First-principles data

DFT (r2SCAN) predicts that AlN in Fm-3m has a bulk modulus B of 276 GPa. In experiments on it, the bulk modulus is 304 GPa (shock compression equation of state).